* Ir2Cd3H12 (P1): r²SCAN bulk-to-shear modulus ratio 2.38, speed of longitudinal sound waves 2.82 km s⁻¹, transverse sound velocity 1.46 km s⁻¹, average sound velocity 1.64 km s⁻¹, T_Debye 225 K, κL,min 0.68 W/m·K
* NiAs-type manganese arsenide: r²SCAN (remark: metallic, and in good metals electrons carry most of the heat) bulk-to-shear modulus ratio 1.57, speed of longitudinal sound waves 4.56 km s⁻¹, transverse sound velocity 2.68 km s⁻¹, average sound velocity 2.97 km s⁻¹, T_Debye 341 K, κL,min 0.82 W/m·K
* antifluorite rubidium sulfide: r2SCAN+rVV10 bulk-to-shear modulus ratio 2.49, speed of longitudinal sound waves 3.12 km s⁻¹, transverse sound velocity 1.60 km s⁻¹, average sound velocity 1.79 km s⁻¹, T_Debye 158 K, κL,min 0.31 W/m·K
* Rb4La3CeSe8 (R-3m): r2SCAN+rVV10 bulk-to-shear modulus ratio 1.71, speed of longitudinal sound waves 3.70 km s⁻¹, transverse sound velocity 2.12 km s⁻¹, average sound velocity 2.36 km s⁻¹, T_Debye 218 K, κL,min 0.43 W/m·K
* Nd3MoO7 (P212121): r2SCAN+U bulk-to-shear modulus ratio 1.92, speed of longitudinal sound waves 5.50 km s⁻¹, transverse sound velocity 3.05 km s⁻¹, average sound velocity 3.40 km s⁻¹, T_Debye 417 K, κL,min 1.1 W/m·K
* FeNi3Ga2 (P-3m1): r²SCAN (remark: metallic, and in good metals electrons carry most of the heat) bulk-to-shear modulus ratio 4.98, speed of longitudinal sound waves 5.13 km s⁻¹, transverse sound velocity 2.04 km s⁻¹, average sound velocity 2.31 km s⁻¹, T_Debye 303 K, κL,min 0.99 W/m·K
* titanium (Ibam): r²SCAN (remark: metallic, and in good metals electrons carry most of the heat) bulk-to-shear modulus ratio 2.36, speed of longitudinal sound waves 6.18 km s⁻¹, transverse sound velocity 3.21 km s⁻¹, average sound velocity 3.60 km s⁻¹, T_Debye 414 K, κL,min 1.0 W/m·K; vs observed: Ti (P63/mmc): longitudinal speed of sound = 6.07 km/s (polycrystal, 295 K), transverse speed of sound = 3.12 km/s (commercially pure), mean speed of sound = 3.539 km/s (polycrystal, 298 K, Debye average of ultrasonic velocities), Debye temperature = 425 K (calorimetric, low-temperature specific heat)
* TmCuSn (P63/mmc): r²SCAN (remark: metallic, and in good metals electrons carry most of the heat) bulk-to-shear modulus ratio 1.70, speed of longitudinal sound waves 4.03 km s⁻¹, transverse sound velocity 2.31 km s⁻¹, average sound velocity 2.57 km s⁻¹, T_Debye 278 K, κL,min 0.63 W/m·K